[rigid-ion Morse (force field)] Ti2GeO6 (P4_2/mnm): incompressibility = 244 GPa
[DFT-PBEsol] Mg5Rh6Cu (Immm): incompressibility = 138 GPa
[DFT-PBEsol] CuMn2Sn2 (Pmma): incompressibility = 115 GPa
[DFT-PBEsol] geikielite (MgTiO3): incompressibility = 173 GPa; vs expt.: bulk modulus 161 GPa (single crystal, high-pressure single-crystal X-ray diffraction)
[DFT (r2SCAN)] Sr4SnSiO8 (F222): incompressibility = 84 GPa
[DFT-PBEsol] CaRuCoSi2 (I-4m2): incompressibility = 126 GPa
[DFT-PBEsol] Sc4Sb2PS (Cmmm): incompressibility = 83 GPa
[PET-MAD-S 1.6 (machine-learned potential)] Fr3OI (P6_3/mmc): incompressibility = 9 GPa
[DFT-PBEsol] Sr3Ca3Sn10 (C2): incompressibility = 38 GPa
[MACE-MPA-0+D3(BJ) (machine-learned potential)] K2Li2TiS4 (P1): incompressibility = 23 GPa
[hybrid DFT (HSE06)] SrPd4Ag (F-43m): incompressibility = 100 GPa
[rev-vdW-DF2] ScSbSe3 (R3m): incompressibility = 37 GPa
[MACE-MPA-0 (machine-learned potential)] Ni10AlIn5 (Immm): incompressibility = 131 GPa
[DFT-PBEsol] RuBC (Amm2): incompressibility = 310 GPa
[rVV10] BiSbSeTe2 (R-3m): incompressibility = 35 GPa
[DFT-PBEsol] Zr4N3O (Cmmm): incompressibility = 248 GPa
[MACE-MPA-0 (machine-learned potential)] YCoIr4 (Cmmm): incompressibility = 214 GPa
[rVV10] Hf3S2SeTe3 (P31m): incompressibility = 32 GPa
[DFT-PBEsol] ZrNbIr10 (C2/m): incompressibility = 335 GPa
[SevenNet-0 (machine-learned potential)] Sr2CaCu3O6 (C2/m): incompressibility = 112 GPa
[PET-OMat-S (machine-learned potential)] In2BiTe (Cmcm): incompressibility = 34 GPa
[DFT-PBEsol] AgIn4 (I4/m): incompressibility = 44 GPa
[MACE-MPA-0 (machine-learned potential)] Ir2ZnGa (P4/mmm): incompressibility = 227 GPa
[SevenNet-l3i5 (machine-learned potential)] CaMnAsH (P4/nmm): incompressibility = 36 GPa